Computed values

With r²SCAN, we obtain for Cu<sub>2</sub>GeTe<sub>3</sub> (space group Imm2) (-1.5% uniaxial strain along [001]) (remark: without LO-TO splitting) a highest zone-center phonon frequency of 220 cm⁻¹. Calculations on Mg<sub>3</sub>Zn<sub>2</sub>Te<sub>5</sub> (space group I-4m2) with r²SCAN (remark: without LO-TO splitting) yield a highest zone-center phonon frequency of 298 cm⁻¹. Calculations on Li<sub>2</sub>YO<sub>6</sub>I (space group R-3) (at 8 GPa) with PBEsol (remark: without LO-TO splitting) yield a highest zone-center phonon frequency of 778 cm⁻¹. Calculations on Sc2SeS (space group R-3m) with PBEsol (remark: without LO-TO splitting) yield a highest zone-center phonon frequency of 355 cm⁻¹. Calculations on 3R-WS2 (space group R3m) with rev-vdW-DF2 (remark: without LO-TO splitting) yield a highest zone-center phonon frequency of 425 cm⁻¹. Measurements on WS2 (P63/mmc) find a highest zone-centre phonon of 438 cm⁻¹ (at 300 K, by infrared reflectance, on a pressed pellet). With PBEsol, we obtain for Co<sub>5</sub>Ga (space group Cmmm) (remark: without LO-TO splitting) a highest zone-center phonon frequency of 273 cm⁻¹. With PBEsol, we obtain for NbPt2 (space group Fd-3m) (on the lattice of NbCo2) (remark: without LO-TO splitting) a highest zone-center phonon frequency of 511 cm⁻¹. With PBEsol, we obtain for ScVO<sub>4</sub> (space group P2/c) (remark: without LO-TO splitting) a highest zone-center phonon frequency of 846 cm⁻¹. As measured, ScVO4 (I41/a) has a highest zone-centre phonon of 826.1 cm⁻¹ (powder, Raman). With PBEsol, we obtain for BaHgSn (space group P-6m2) (remark: without LO-TO splitting) a highest zone-center phonon frequency of 144 cm⁻¹. With PET-MAD-S 1.6 (machine-learned potential), we obtain for Rb<sub>2</sub>NaBaF<sub>6</sub> (space group Fm-3m) (remark: without LO-TO splitting) a highest zone-center phonon frequency of 405 cm⁻¹. With MACE-MPA-0 (machine-learned potential), we obtain for ScLiO<sub>2</sub> (space group P6<sub>3</sub>/mmc) (remark: without LO-TO splitting) a highest zone-center phonon frequency of 893 cm⁻¹. Calculations on Co<sub>4</sub>PdPt<sub>3</sub> (space group I4/mmm) with EAM (force field) (remark: without LO-TO splitting) yield a highest zone-center phonon frequency of 266 cm⁻¹. Calculations on Al<sub>6</sub>N<sub>2</sub>P<sub>3</sub>As (space group P3m1) with r²SCAN (remark: without LO-TO splitting) yield a highest zone-center phonon frequency of 744 cm⁻¹. With PET-MAD-S 1.6 (machine-learned potential), we obtain for NbW<sub>2</sub>MoB<sub>4</sub> (space group Amm2) (remark: without LO-TO splitting) a highest zone-center phonon frequency of 651 cm⁻¹. With MACE-MPA-0 (machine-learned potential), we obtain for KLi<sub>4</sub>NBr<sub>2</sub> (space group R-3m) (remark: without LO-TO splitting) a highest zone-center phonon frequency of 684 cm⁻¹. With PET-OMat-S (machine-learned potential), we obtain for NiPtAg2O4 (space group P2/m) (+3% uniaxial strain along [010]) (remark: without LO-TO splitting) a highest zone-center phonon frequency of 612 cm⁻¹.